Simulation summary

We ran DFT-PBE on In₃GaO₆ in Pm (remark: doubtful: it includes the strain energy of another functional's geometry) and found that its formation energy is -1.54 eV/atom.
When PtZrS₄ in Imma is calculated with rev-vdW-DF2, the formation energy is -1.07 eV/atom.
When Ca₂SbBr in P6̄m2 is calculated with SCAN (remark: doubtful: it includes the strain energy of another functional's geometry), the formation energy is -1.47 eV/atom.
When NiVSi in F4̄3m is calculated with DFT-PBEsol, the formation energy is -0.36 eV/atom.
When chalcopyrite zinc tin arsenide is calculated with optB86b-vdW (remark: doubtful: it includes the strain energy of another functional's geometry), the formation energy is -0.15 eV/atom. When it is measured, the formation enthalpy is -58.6 kJ/mol.
We ran DFT-PBEsol on BiAgKCsBr₆ in F4̄3m and found that its formation energy is -1.21 eV/atom.
When SiGe₃O₈ in P3m1 is calculated with DFT-PBE (remark: doubtful: it includes the strain energy of another functional's geometry), the formation energy is -1.67 eV/atom.
When AuScGe in F4̄3m is calculated with optB88-vdW (remark: doubtful: it includes the strain energy of another functional's geometry), the formation energy is -0.69 eV/atom.
We ran DFT-PBEsol on HfTi3 in Imm2 and found that its formation energy is 0.03 eV/atom.
We ran PET-OMat-S+D3(BJ) (machine-learned potential) on Zn₂CdTeSe₂ in P3m1 and found that its formation energy is -0.51 eV/atom.
We ran PET-OMat-S (machine-learned potential) on a nanosheet of HfSeTe in P3m1 (1L nanosheet) (remark: doubtful: it includes the strain energy of another functional's geometry) and found that its formation energy is -1.08 eV/atom.
We ran DFT-PBEsol on Cu₆TeS₂Se₃ in P3m1 and found that its formation energy is -0.10 eV/atom.
We ran PBE+D3(BJ) on ZrHfCl₈ in P2 and found that its formation energy is -1.96 eV/atom.
When WGeSi in I4mm is calculated with DFT-PBE (remark: doubtful: it includes the strain energy of another functional's geometry), the formation energy is -0.10 eV/atom.
We ran SevenNet-l3i5 (machine-learned potential) on B2 AlPt and found that its formation energy is -0.95 eV/atom. In experiments on AlPt (P213), the formation enthalpy is -199.9 kJ/mol (quoted from the de Boer and Pretorius compilations).
We ran LAK on Nb₃Ta₃PN₅ in C2 (remark: doubtful: it includes the strain energy of another functional's geometry) and found that its formation energy is -1.02 eV/atom.